Q: What does CAM-B3LYP give for B7P2As3Sb2 (R3m) (+3.6% biaxial strain in (11-20), no Poisson relaxation)?
A: The calculated E_g^dir is 4.504 eV, the strain energy E_s is 40.18 meV atom⁻¹ and the average of the two in-plane principal stresses (tension taken as positive) is 11.60 GPa.

Q: What does DSH give for InAlS3 (R3c) (-4.5% uniaxial strain along [0001])?
A: The calculated E_g^dir is 3.033 eV.

Q: What does HSE06 give for In5Al3P4Sb4 (R3m)?
A: The calculated E_g^dir is 0.174 eV.

Q: What does GW (G0W0 from r2SCAN) give for zinc-blende MgTe?
A: The calculated E_g^dir is 4.029 eV.
As measured, it has a band gap of 3.5 eV (quoted in the Experimental column of Table 1).

Q: What does HSE06 give for BeZnTe2 (R3m) (+4.5% biaxial strain in (0001), no Poisson relaxation)?
A: The calculated E_g^dir is 2.507 eV.

Q: What does LDA give for cubic BN (+0.8% (110) biaxial strain)?
A: The calculated E_g^dir is 8.460 eV.
In the lab, BN (hexagonal (h-BN), P63/mmc) shows a smallest direct gap of 6.4 eV (film, 300 K, photocurrent spectroscopy).

Task: estimate the r2SCAN result for BiGaO3 (Cm) (9 GPa).
Answer: calculated E_g^dir 3.230 eV

Task: estimate the r2SCAN0 result for ordered AlP0.5As0.5 (P-4m2) (-1% (110) biaxial strain).
Answer: calculated E_g^dir 2.957 eV

Q: What does WC give for Rb2AuCuSe2 (C2/m) (+1% axial strain in the [100] direction)?
A: The calculated E_g^dir is 1.385 eV.

Task: estimate the AK13 result for 1T-HfS2 (P-3m1) (+4.5% [1-100]/[11-20] shear strain).
Answer: calculated E_g^dir 2.388 eV

Task: estimate the evGW@r2SCAN result for KBrI2 (P63/mmc).
Answer: calculated E_g^dir 4.704 eV

Task: estimate the LDA+U result for cubic ZnO2 (+3% (001) biaxial strain).
Answer: calculated E_g^dir 2.990 eV

Q: What does r2SCAN0 give for Cs2CaMgP2 (P-4m2)?
A: The calculated E_g^dir is 3.167 eV.

Task: estimate the LDA+SOC result for RbLaS2 (R3m).
Answer: calculated E_g^dir 2.748 eV

Task: estimate the HSE06 result for Li3MoO3F3 (R3) (3 GPa).
Answer: calculated E_g^dir 5.776 eV

Q: What does optB88-vdW give for RbNaCa2P2 (P4mm)?
A: The calculated E_g^dir is 1.154 eV.